At the HSE06 level, hexagonal LaTlO$_3$ (P6$_3$/mmc) shows a frequency of the lowest Γ-point optical mode (negative values denote imaginary frequencies) of -51.73 cm⁻¹.
According to PBEsol, LaAgCdAs2 (P3m1) has a B$_0$ of 74 GPa.
At the HSE06 level, cubic KF (Fm$\bar{3}$m) (+1.6% biaxial strain in the (111) plane, other dimensions held) shows a calculated VBM–CBM gap of 7.9 eV. As measured, unstrained KF (Fm-3m) has a band gap of 10.8 eV.
According to r2SCAN, A15 V$_3$Ga (+3.6% shear strain between [110] and [001]) has a density of electronic states g(E) within roughly 0.2 eV on either side of the Fermi level of 1.623 states/eV per atom, a total energy per atom referenced to zero strain of 0.721 meV per atom and a shear stress σ$_s$ of 0.588 GPa.
According to PBEsol, tetragonal MgCu$_3$ (I4/mmm) has a density of electronic states g(E) within roughly 0.2 eV on either side of the Fermi level of 0.300 states/eV per atom, a mean Fermi velocity ⟨v$_F$⟩ of 10.64 10⁵ m/s, a polarization-averaged intraband plasma energy of 8.470 eV, an intraband plasma energy for polarisation parallel to the basal plane of 8.330 eV, an intraband plasma frequency ω$_p$ (E ∥ c) of 8.742 eV and a ρ$_{0λ}$ averaged over transport directions of 7.439 10⁻¹⁶ Ω m².
At the LDA level, tetragonal Zr$_2$TiNbN$_4$ (I4/mmm) (remark: doubtful: it includes the strain energy of another functional's geometry) shows a formation energy of -1.9 eV atom⁻¹.
At the PET-OMat-S (machine-learned potential) level, Y2PdGe (Amm2) shows a V/N of 23 A^3/atom.
At the MACE-MPA-0 (machine-learned potential) level, rhombohedral In$_4$Al$_3$As$_2$Sb$_5$ (R3m) shows a formation energy of -0.2 eV atom⁻¹.
At the PBEsol level, orthorhombic Cu$_2$SnTe$_3$ (Imm2) shows a frequency of the lowest Γ-point optical mode (negative values denote imaginary frequencies) of 45.49 cm⁻¹.
At the r2SCAN level, Ca2Zr2PbGeO10 (P1) (remark: doubtful: the cell and its end members may not have kept one structure) shows a mixing enthalpy with respect to P$\bar{1}$ CaZrGeO$_5$ and P$\bar{1}$ CaZrPbO$_5$ of 19.83 meV per atom.
At the PET-OMat-S (machine-learned potential) level, B11 TiAu (P4/nmm) (+3.38% shear strain between [110] and [001]) shows a frequency of the lowest Γ-point optical mode (negative values denote imaginary frequencies) of 92.87 cm⁻¹.
At the r2SCAN level, monoclinic GaAlP$_2$ (P2/m) shows an a-axis length of 6.666 angstrom, a lattice parameter b of 3.853 angstrom, a lattice parameter c of 6.826 angstrom, a theoretical density of 3.178 g/cm^3, an average nearest-neighbor distance of 2.296 angstrom and a lattice parameter β (conventional cell) of 109.0 °.
At the DSH level, monoclinic Au$_2$H$_2$SeS (Cm) shows a calculated VBM–CBM gap of 3.1 eV.
At the PBEsol level, monoclinic GeHfO$_3$ (P2$_1$/m) shows a B$_0$ of 94 GPa.
At the OFR2 level, cubic Na$_3$ScO$_3$ (Pm$\bar{3}$m) shows a calculated VBM–CBM gap of 2.1 eV.
At the HISS level, rhombohedral Pb$_4$SnS$_4$Se (R$\bar{3}$m) shows a calculated minimum direct band gap of 0.691 eV.
According to PBEsol, tetragonal BaSrBiF (P4/nmm) (remark: doubtful) has a mean electronic dielectric constant ε$_∞$ of 7.798 and a n$_{avg}$ (long-wavelength limit, mean over directions) of 2.792.
At the MACE-MPA-0 (machine-learned potential) level, Y6Al5InO18 (Cm) shows a formation energy of -3.3 eV atom⁻¹.
According to SCAN+rVV10, monoclinic Ca$_2$SnF$_8$ (C2/m) has a V/N of 14 A^3/atom.
At the LDA+SOC level, cubic ZrPtGe (F$\bar{4}$3m) shows an electron effective mass m* of 1.14 m₀.
According to r2SCAN, orthorhombic Sr$_2$CuO$_3$ (Immm) (-1.2% biaxial strain in the (001) plane) has a frequency of the lowest Γ-point optical mode (negative values denote imaginary frequencies) of 120.2 cm⁻¹.
According to PET-OMat-S (machine-learned potential), tetragonal Mg$_3$Si$_2$ (P4/mbm) has a shear modulus (VRH average) of 29.77 GPa, a Hill-averaged Young's modulus of 76.72 GPa, an elastic constant C$_{11}$ of 105.6 GPa, an elastic constant C$_{12}$ of 56.78 GPa, an elastic constant C$_{13}$ of 31.18 GPa and an elastic constant C$_{33}$ of 99.00 GPa.
According to r²SCAN+D3(BJ), Cs2RuO2Cl4 (I4/mmm) (remark: without LO-TO splitting) has an ω$_{max}$(Γ) of 906 cm⁻¹.
According to SevenNet-l3i5 (machine-learned potential), orthorhombic BaCO$_3$ (Ama2) has a formation energy of -2.2 eV atom⁻¹. As measured, BaCO3 (witherite, Pnma) has a formation enthalpy of -1216.3 kJ/mol, or -2.5212 eV/atom (298 K).
At the SevenNet-0 (machine-learned potential) level, trigonal Li$_2$GeF$_6$ (P$\bar{3}$1m) shows a formation energy of -2.7 eV atom⁻¹.
At the HSE03 level, AlB2-type ScB$_2$ shows a V/N of 10 A^3/atom. In the lab, it shows a volume of 10.08 Å³/atom (diffraction).
At the HSE06 level, hcp In (remark: without LO-TO splitting) shows an ω$_{max}$(Γ) of 113 cm⁻¹.
At the PET-OMAD-S (machine-learned potential) level, orthorhombic Sr$_3$Ga$_4$ (Immm) shows a formation energy of -0.5 eV atom⁻¹.
According to PET-OMat-S (machine-learned potential), monoclinic Y$_2$Fe$_2$CSi$_2$ (C2/m) (at 4.5 GPa) has a V/N of 15 A^3/atom.
At the HSE06 level, hexagonal Ti$_4$AlN$_2$S (P$\bar{6}$m2) shows a density of electronic states g(E) within roughly 0.2 eV on either side of the Fermi level of 0.393 states/eV per atom, a shear modulus (VRH average) of 124.5 GPa, a Hill-averaged Young's modulus of 303.6 GPa, an elastic constant C$_{11}$ of 317.6 GPa, an elastic constant C$_{12}$ of 98.36 GPa and an elastic constant C$_{13}$ of 110.7 GPa.
According to HSEsol, cubic Mg$_3$GeN (Pm$\bar{3}$m) has a density of electronic states g(E) within roughly 0.2 eV on either side of the Fermi level of 0.348 states/eV per atom.
According to PET-OMat-S+D3(BJ) (machine-learned potential), triclinic CuAlCOCl$_4$ (P$\bar{1}$) (+1% uniaxial strain along [100]) has a V/N of 23 A^3/atom. Experimentally, unstrained CuAlCOCl4 (P-1) has a volume of 24.41 Å³/atom (298 K, diffraction).